LiB18N18 (space group #156), spin polarisation off by r2SCAN+D4 => ΔHf -1.3 eV per atom
Sc4Ru2ZnGa (space group P4/mmm) by DFT (r2SCAN) => ΔHf -0.6 eV per atom
RbBa3Pt8 (space group #160) by DFT (r2SCAN) => ΔHf -0.7 eV per atom
LuNi2O5 (space group Pbam) by r2SCAN+U => ΔHf -1.9 eV per atom
Ca2(Se2O5)(SeO3) (space group #2) by DFT (r2SCAN) => ΔHf -1.8 eV per atom
RhPd3ZnIn3 (space group #227) by r2SCAN+rVV10 => ΔHf -0.5 eV per atom
SnGe2O4 (space group #135) by DFT (r2SCAN) => ΔHf -1.4 eV per atom
Mg10GeTe12 (space group P3) by DFT (r2SCAN) => ΔHf -0.9 eV per atom
SnTa2O6 (space group C2/c) by DFT (r2SCAN) => ΔHf -2.7 eV per atom
SC16 gallium arsenide by DFT (r2SCAN) => ΔHf -0.3 eV per atom [experiment: GaAs (F-43m): formation enthalpy -71 kJ/mol (298 K)]
potassium fluoride (KF) (space group #216) by DFT (r2SCAN) => ΔHf -2.8 eV per atom [experiment: KF (Fm-3m): formation enthalpy -568.7 kJ/mol (298 K, thermochemical table)]
Ti5Se4 (space group #87) by DFT (r2SCAN) => ΔHf -1.2 eV per atom
vanadium pentoxide (V2O5) (space group #12) by r2SCAN+rVV10 => ΔHf -2.5 eV per atom [experiment: V2O5 (Pmmn): formation enthalpy -373 kcal/mol (298 K)]
Ni4Al3Si (space group #166) by DFT (r2SCAN) => ΔHf -0.6 eV per atom
MgBeSe2 (space group #33) by r2SCAN+rVV10 => ΔHf -1.2 eV per atom
lead dioxide (PbO2) (space group #6) by DFT (r2SCAN) => ΔHf -0.9 eV per atom [experiment: PbO2 (plattnerite, P42/mnm): formation enthalpy -277.4 kJ/mol (298.15 K)]
AlZr3Ti5WO20 (space group #1) by DFT (r2SCAN) => ΔHf -3.3 eV per atom
ScZrRhAg (space group #129) by DFT (r2SCAN) => ΔHf -0.5 eV per atom
Ni7Ge3 (space group C2/m) by DFT (r2SCAN) => ΔHf -0.2 eV per atom
Fe2OsRh (space group #225) by DFT (r2SCAN) => ΔHf 0.0 eV per atom
bismuth monoselenide (BiSe) (space group #166) by r2SCAN+D4 => ΔHf -0.3 eV per atom [experiment: BiSe (P-3m1): formation enthalpy -46.1 kJ/mol (298.15 K)]
LaAl(CN2)3 (space group R3c) by DFT (r2SCAN) => ΔHf -0.7 eV per atom
Cu5ZnGa2 (space group #25) by DFT (r2SCAN) => ΔHf -0.1 eV per atom
Ac2C2N (space group #129) by r2SCAN+rVV10 => ΔHf -0.6 eV per atom
V5B12 (space group R-3m) by DFT (r2SCAN) => ΔHf -0.7 eV per atom
Li2Ni7O8 (space group P-3m1) by r2SCAN+U => ΔHf -1.4 eV per atom
Cu5Be2B5Te12 (space group #82) by r2SCAN+rVV10 => ΔHf 0.0 eV per atom
Na3Ti8B18 (space group #166) by r2SCAN+rVV10 => ΔHf -0.9 eV per atom
KSc2TiO4 (space group R-3m), no spin by DFT (r2SCAN) => ΔHf -2.9 eV per atom
Al2Ge3Se2 (space group #166) by r2SCAN+rVV10 => ΔHf -0.5 eV per atom
NaHf4Zr2Al6C9Bi2 (space group #164) by DFT (r2SCAN) => ΔHf -0.6 eV per atom
AgZn16Ge8Si8As31 (space group #1) by r2SCANh => ΔHf -0.2 eV per atom